Calculations on WC-type niobium nitride (+3.6% shear deformation between [11-20] and [0001]) with LDA yield a theoretical band gap of 0.00 eV. Experiment gives unstrained NbN (Fm-3m) a band gap of 0 eV (a metal, no gap).
With r2SCAN, we obtain for monoclinic Ag2BaSiTe3Se (space group Cm) a theoretical band gap of 0.69 eV.
With DD-RSH-CAM, we obtain for CsKBr2 (space group Fm-3m) a theoretical band gap of 7.07 eV.
With r2SCAN+rVV10, we obtain for rhombohedral Sn4SSeTe2 (space group R-3m) a theoretical band gap of 0.00 eV.
Calculations on tetragonal Al2CS (space group P-4m2) with HSE06 yield a theoretical band gap of 1.20 eV.
Calculations on delafossite silver gallium oxide (space group R-3m) with M05-2X yield a theoretical band gap of 5.80 eV. In the lab, it shows a band gap of 2.5 eV (3-layer polytype, powder, diffuse reflectance).
With HSE06, we obtain for orthorhombic Cs2AsNO6 (space group Pmm2) a theoretical band gap of 4.58 eV.
With HSEsol, we obtain for rock salt barium oxide (space group Fm-3m) (under 2 GPa) a theoretical band gap of 3.14 eV. As measured, BaO (rocksalt, Fm-3m) at ambient pressure has a band gap of 4.0 eV.
With evGW@r2SCAN, we obtain for cubic cesium rubidium telluride (CsRbTe) (space group F-43m) a theoretical band gap of 3.68 eV.
Calculations on orthorhombic indium gallium aluminum antimonide (InGaAl2Sb4) (space group Pmm2) with B3PW91 yield a theoretical band gap of 1.50 eV.
Calculations on NaBiS2 (space group R-3m) (on the lattice of NaDyS2) with PBEsol yield a theoretical band gap of 1.45 eV. When NaBiS2 (alloy, Fm-3m) is measured, the band gap is 1.4 eV (nanostructure, optical absorption).
With B1WC, we obtain for chalcopyrite copper indium diselenide a theoretical band gap of 0.73 eV. Experimentally, CuInSe2 (I-42d) has a band gap of 1.04 eV (chalcopyrite).
Calculations on tetragonal Au-Pd compound AuPd (space group I41/amd) with LDA yield a theoretical band gap of 0.00 eV.
Calculations on tetragonal sodium lanthanum vanadium oxide (NaLaVO4) (space group P4/nmm) (-2.25% axial strain along [001] at fixed cross-section) with r2SCAN (remark: not the ground state) yield a theoretical band gap of 0.26 eV.
Calculations on TaPt (space group Cmcm) with HSE06 yield a theoretical band gap of 0.00 eV. When TaPt (phase not stated) is measured, the band gap is 0 eV (a metal, no gap).
Calculations on RhPt4Au4 (space group I4/mmm) with PBEsol+DMFT yield a theoretical band gap of 0.00 eV.
With PBEsol, we obtain for monoclinic yttrium indium bismuth oxide (Y3In3Bi2O14) (space group C2) a theoretical band gap of 1.04 eV.
With HISS, we obtain for fergusonite lutetium tantalate (space group C2/c) (-0.5% axial strain in the [001] direction) a theoretical band gap of 6.56 eV.
With r2SCAN+SOC, we obtain for AlB3P2Sb2 (space group Cmm2) (at 6 GPa) a theoretical band gap of 0.00 eV.
With SCAN, we obtain for ScSbO4 (space group Cmmm) a theoretical band gap of 2.19 eV.
With PBEsol, we obtain for tetragonal B3N2P (space group I-4m2) (+4.5% axial strain in the [100] direction) a theoretical band gap of 0.90 eV.
Calculations on WMo2S5Se (space group P3m1) with HISS yield a theoretical band gap of 0.93 eV.
With LDA, we obtain for hexagonal Ba-Rh-Ga compound BaRh2Ga3 (space group P6/mmm) a theoretical band gap of 0.00 eV.
With LDA, we obtain for rhombohedral indium monotelluride (space group R3m) (under biaxial strain of -1.5% in the (0001) plane) a theoretical band gap of 0.35 eV. In experiments on unstrained InTe (I4/mcm), the band gap is 0.22 eV (polycrystal, optical absorption).